Simulation summary

DFT (PBEsol) run on AuBaScTe3 (P21/m) finished: Voigt–Reuss–Hill shear modulus = 15.41 GPa, VRH Young's modulus = 40.54 GPa, ν (Hill average) = 0.316, aggregate compressional wave velocity V_P = 2.832 km s⁻¹, v_t (polycrystal) = 1.470 km s⁻¹, elastic Debye temperature θ_D = 158.4 K
EAM (force field) run on Co4FePt (P6/mmm) finished: Voigt–Reuss–Hill shear modulus = 62.77 GPa, VRH Young's modulus = 171.2 GPa, C11 = 342.2 GPa, C12 = 183.9 GPa, C13 = 112.5 GPa, C33 = 379.4 GPa
PET-OMAD-S (machine-learned potential) run on ordered Hf0.5Ti0.5Si2 (F222) finished: Voigt–Reuss–Hill shear modulus = 90.99 GPa, VRH Young's modulus = 222.5 GPa, ν (Hill average) = 0.223, aggregate compressional wave velocity V_P = 6.364 km s⁻¹, v_t (polycrystal) = 3.801 km s⁻¹, elastic Debye temperature θ_D = 509.1 K
PET-OMAD-S (machine-learned potential) run on ordered Hf0.5Zr0.5Zn2 (Immm) finished: Voigt–Reuss–Hill shear modulus = 57.71 GPa, VRH Young's modulus = 146.6 GPa, ν (Hill average) = 0.270, aggregate compressional wave velocity V_P = 4.508 km s⁻¹, v_t (polycrystal) = 2.529 km s⁻¹, elastic Debye temperature θ_D = 330.5 K
MACE-MPA-0 (machine-learned potential) run on CoIrZr2 (Cmcm) finished: Voigt–Reuss–Hill shear modulus = 44.44 GPa, VRH Young's modulus = 120.8 GPa, ν (Hill average) = 0.359, aggregate compressional wave velocity V_P = 4.462 km s⁻¹, v_t (polycrystal) = 2.090 km s⁻¹, elastic Debye temperature θ_D = 268.9 K
PET-OMat-S+D3(BJ) (machine-learned potential) run on ZrMoN2 (P31m) finished: Voigt–Reuss–Hill shear modulus = 138.4 GPa, VRH Young's modulus = 355.6 GPa, C11 = 427.5 GPa, C12 = 209.2 GPa, C13 = 162.4 GPa, C33 = 556.9 GPa
SevenNet-l3i5 (machine-learned potential) run on AgAl4Au3O8 (Imm2) finished: Voigt–Reuss–Hill shear modulus = 63.17 GPa, VRH Young's modulus = 168.2 GPa, frequency of the highest optical mode at Γ in the computed cell = 658.8 cm⁻¹, excess enthalpy over a mechanical mixture of P63/mmc AgAlO2 and P63/mmc AuAlO2 = -5.332 meV/atom, ν (Hill average) = 0.332, aggregate compressional wave velocity V_P = 5.459 km s⁻¹
DFT (PBEsol) run on SrCO3 (Ama2) finished: Voigt–Reuss–Hill shear modulus = 18.08 GPa, VRH Young's modulus = 47.86 GPa, ν (Hill average) = 0.324, aggregate compressional wave velocity V_P = 4.446 km s⁻¹, v_t (polycrystal) = 2.270 km s⁻¹ [experiment: SrCO3 (Pnma): longitudinal speed of sound = 5.3 km/s (isotropic average from Brillouin elastic constants), transverse speed of sound = 2.8 km/s (isotropic average from Brillouin elastic constants); SrCO3 (strontianite (aragonite type), Pnma): shear modulus = 32 GPa (single crystal, 298 K, from single-crystal stiffnesses, Brillouin spectroscopy)]
EAM (force field) run on PdPtTa6 (Pm-3) finished: Voigt–Reuss–Hill shear modulus = 49.71 GPa, VRH Young's modulus = 135.9 GPa, frequency of the highest optical mode at Γ in the computed cell = 209.9 cm⁻¹, excess enthalpy over a mechanical mixture of Pm-3n Ta3Pt and Pm-3n Ta3Pd = 0.378 meV/atom, ν (Hill average) = 0.367, aggregate compressional wave velocity V_P = 3.873 km s⁻¹
PET-OMat-S (machine-learned potential) run on Co4CuHf8Rh3 (I4/mmm) finished: Voigt–Reuss–Hill shear modulus = 37.44 GPa, VRH Young's modulus = 103.9 GPa, frequency of the highest optical mode at Γ in the computed cell = 170.4 cm⁻¹, excess enthalpy over a mechanical mixture of P4/mmm Hf2CoRh and P4/mmm Hf2CoCu = 1.894 meV/atom, ν (Hill average) = 0.387, aggregate compressional wave velocity V_P = 3.989 km s⁻¹
PET-MAD-S 1.6 (machine-learned potential) run on Pt5Rh (P4/mmm) finished: Voigt–Reuss–Hill shear modulus = 47.69 GPa, VRH Young's modulus = 133.5 GPa, C11 = 299.8 GPa, C12 = 173.1 GPa, C13 = 192.4 GPa, C33 = 275.0 GPa
PET-OMat-S (machine-learned potential) run on ordered Mg0.25Cd0.75S0.25Te0.75 (R3m) finished: Voigt–Reuss–Hill shear modulus = 13.49 GPa, VRH Young's modulus = 36.11 GPa, C11 = 58.33 GPa, C12 = 27.84 GPa, C13 = 24.14 GPa, C33 = 66.31 GPa
SevenNet-0 (machine-learned potential) run on Sn5SrTe6 (C2/m) finished: Voigt–Reuss–Hill shear modulus = 20.49 GPa, VRH Young's modulus = 51.99 GPa, ν (Hill average) = 0.269, aggregate compressional wave velocity V_P = 3.324 km s⁻¹, v_t (polycrystal) = 1.870 km s⁻¹, elastic Debye temperature θ_D = 190.9 K
PBEsol+D3(BJ) run on ordered Mg0.75Cd0.25S (P-43m) finished: Voigt–Reuss–Hill shear modulus = 15.77 GPa, VRH Young's modulus = 43.49 GPa, excess enthalpy over a mechanical mixture of F-43m CdS and F-43m MgS = -1.012 meV/atom, ν (Hill average) = 0.379, aggregate compressional wave velocity V_P = 5.335 km s⁻¹, v_t (polycrystal) = 2.357 km s⁻¹
Stillinger-Weber (force field) run on CdHg2SeTe2 (Imm2) finished: Voigt–Reuss–Hill shear modulus = 17.87 GPa, VRH Young's modulus = 47.39 GPa, ν (Hill average) = 0.326, aggregate compressional wave velocity V_P = 3.060 km s⁻¹, v_t (polycrystal) = 1.555 km s⁻¹, elastic Debye temperature θ_D = 163.8 K
DFT (PBEsol) run on ordered Cd0.2Hg0.4Zn0.4Se (R3m) finished: Voigt–Reuss–Hill shear modulus = 17.88 GPa, VRH Young's modulus = 48.41 GPa, C11 = 80.67 GPa, C12 = 40.78 GPa, C13 = 39.46 GPa, C33 = 97.68 GPa